Simulation summary

When MoAu5 in P2/m is calculated with GGA-PBEsol, the formation enthalpy is 0.25 eV atom⁻¹.

We ran GGA-PBEsol on VZnPO6 in Cm, No. 8 and found that its mean atomic volume is 11.6 Å³/atom.

We ran GGA-PBEsol on VNiO4 in Imma, No. 74 (-1.2% biaxial strain in the (001) plane) (remark: doubtful) and found that its mean atomic volume is 9.2 Å³/atom.

When hexagonal lanthanum oxide in P-3m1, No. 164 is calculated with HSE, the mean atomic volume is 16.3 Å³/atom. In experiments on La2O3 (Ia-3), the volume is 18.62 Å³/atom (diffraction).

We ran r²SCAN on cubic zirconia and found that its compression modulus is 257 GPa. As measured, ZrO2 (cubic, Fm-3m) has a bulk modulus of 239 GPa (film, nanostructure, nanocrystalline, 5-10 nm grains, stabilizer-free, derived from indentation, nanoindentation).

We ran PET-OMAD-S (machine-learned potential) on AlCuSiTe4 in I-4, No. 82 (-2% biaxial strain in the (001) plane) and found that its mean atomic volume is 28.0 Å³/atom.

When CdAg3 in Pm-3m, No. 221 (on the lattice of Ag3In) is calculated with r²SCAN (remark: doubtful), the average electron speed at the Fermi level is 13.21 10⁵ m/s.

We ran DFT-LDA on Fe6BGe2 in P-62m, No. 189 and found that its magnetization M is 1.31 μB/atom.

When Pb4CdZnSr4O2S12 in P-4, No. 81 is calculated with HSE, the formation enthalpy is -1.06 eV atom⁻¹.

When CaGa2Po4 in I422 is calculated with PET-MAD-S 1.6 (machine-learned potential), the second-order elastic constant C44 is 16.51 GPa and the Poisson's ratio νH in the Hill approximation is 0.296.

We ran PET-MAD-S 1.6 (machine-learned potential) on Zn2Cd2S2TeSe in P4/mmm and found that its formation enthalpy is -0.45 eV atom⁻¹.

We ran r2SCAN+D3(BJ) on C16H30Si2 in P-1 (at 1.5 GPa) and found that its theoretical band gap Eg is 3.78 eV.

When Hf2ZrSe4Te2 in Cm (on the lattice of Hf2TiSe4Te2) is calculated with r2SCAN+D3(BJ), the nearest-neighbor distance averaged over all atoms is 2.690 angstrom and the average distance from the Zr site to its 6 nearest neighbors is 2.743 angstrom.

We ran LAK on InFeRuNb in F-43m, No. 216 and found that its formation enthalpy is 0.02 eV atom⁻¹.

When IrY6S12 in R-3, No. 148 is calculated with r²SCAN, the magnetization M is 0.13 μB/atom.

When SnZnAg2STe3 in Cm, No. 8 (-1% biaxial strain in the (001) plane) is calculated with HSE, the theoretical smallest direct gap is 0.462 eV.

When C14H12N2O4 in P-1, No. 2 (at 1.5 GPa) is calculated with GLLB-SC (remark: doubtful: the cell's symmetry or starting geometry may have kept it from a lower structure), the directional harmonic mean hole mass ⟨1/mh*⟩⁻¹ is 2.924 m₀.

We ran GGA-PBEsol on Al2Pt2LaAg in P-3m1, No. 164 and found that its mean atomic volume is 18.8 Å³/atom.

We ran rVV10 on ReHf2S3Se3 in Cm, No. 8 and found that its formation enthalpy is -0.97 eV atom⁻¹.

We ran r²SCAN on Co4Ge in C2/c, No. 15 (spins ferromagnetic) and found that its density of states N(E) averaged over approximately EF ± 0.2 eV is 0.625 states/eV per atom, its spin polarisation of the electronic states near the Fermi level is -49.05 % and its maximum spin magnetic moment on a single atom is 1.806 Bohr magnetons.

When W3CrTa4N4 in I4mm, No. 107 (+3% biaxial strain in the (001) plane, other dimensions held) is calculated with v2-sregTM, the density of states N(E) averaged over approximately EF ± 0.4 eV is 0.331 states/eV per atom.

We ran HSE on Hf2Zr2S7Se in Cm, No. 8 (at 2 GPa) and found that its mean atomic volume is 22.7 Å³/atom.

When Mo2Sb3 in R-3c, No. 167 is calculated with MACE-MPA-0 (machine-learned potential), the lowest zone-centre optic mode frequency (negative when imaginary) is 61.62 cm⁻¹.

We ran PBEsol+SOC on hexagonal molybdenum phosphide (+1% biaxial strain in the (11-20) plane) and found that its mean atomic volume is 14.3 Å³/atom. Measurements on unstrained MoP (P-6m2) find a volume of 14.35 Å³/atom (diffraction).